Crystal & Space group & System & measured & Method & Remark & Result \\
\hline
Cu$_{4}$Mn$_{5}$Dy$_{9}$ & Pmmm & - & - & PBE & - & average volume per atom 21.9 Å³/atom \\
ordered Ga$_{0.75}$Al$_{0.25}$As & P3m1 & ε_[0001] = +1.2%, uniaxial & - & r²SCAN & - & average volume per atom 23.0 Å³/atom \\
Sn$_{3}$CuO$_{4}$ & P4/mmm & - & - & PBE & - & density 5.748 g/cm3; mean nearest-neighbour (NN) spacing 2.144 Å; length of lattice vector a 3.415 Å; lattice constant c 11.98 Å; ⟨d⟩ from the Cu site to its 6 NNs 2.242 Å \\
AlGaInN$_{3}$ & P3m1 & ε_[11$\bar{2}$0] = +3.6%, uniaxial & - & PBEsol & - & average volume per atom 12.6 Å³/atom \\
cubic perovskite lead metastannate & - & - & PbSnO3 (Fd-3m): band gap 2.8 eV (powder, UV-vis diffuse reflectance) & GW (G₀W₀@PBE) & - & calculated E$_{gap}$ 2.08 eV \\
Sr$_{6}$CN$_{2}$Te & P4/mmm & at 6 GPa & - & PBEsol & - & relative volume change -9.646 % \\
Zn3GaN & Pm-3m & - & - & PBEsol & - & density of states N(E) averaged over approximately E$_{F}$ ± 0.2 eV 0.483 states/eV per atom \\
ordered Cd$_{0.25}$Hg$_{0.25}$Zn$_{0.5}$S & P3m1 & - & - & HSE06@PBE & - & calculated minimum vertical band gap 1.811 eV \\
FeCoNi2 & Pmm2 & -2.4% biaxial strain in the (100) plane & - & MEAM (force field) & - & elastic strain energy 12.41 meV/atom; mean in-plane stress σ$_{∥}$ (positive = tensile) -7.616 GPa \\
akimotoite (magnesium metasilicate) & - & - & bulk modulus 212 GPa (ilmenite structure, 298 K, adiabatic) & PBE & - & bulk modulus K 188 GPa \\
FeSi-type RuSi & P213 & - & - & PBE & doubtful & bulk modulus K 208 GPa \\
ordered Ge$_{0.5}$Si$_{2.5}$N$_{4}$ & Pm & biaxial ε$_{∥}$ = +0.75%, (001) plane & - & PET-OMAD-S (machine-learned potential) & - & elastic strain energy 1.568 meV/atom; mean in-plane stress σ$_{∥}$ (positive = tensile) 3.075 GPa \\
SnGeO4 & Cmmm & +1% biaxial strain in the (001) plane & - & rigid-ion Morse (force field) & - & average volume per atom 10.8 Å³/atom \\
PtSnS$_{2}$Se$_{2}$ & P2/m & - & - & PBE+D3(BJ) & - & modulus of rigidity (Hill average) 27.57 GPa; polycrystalline Young's modulus (Hill) 68.23 GPa \\
Ru$_{3}$LaSi$_{2}$ & P6/mmm & - & - & PBEsol & - & formation energy from the elements -0.65 eV atom⁻¹ \\
Bi$_{8}$Mn$_{4}$Ba$_{3}$ & P$\bar{1}$ & - & - & PBE & - & maximum spin magnetic moment on a single atom 3.670 μ_B \\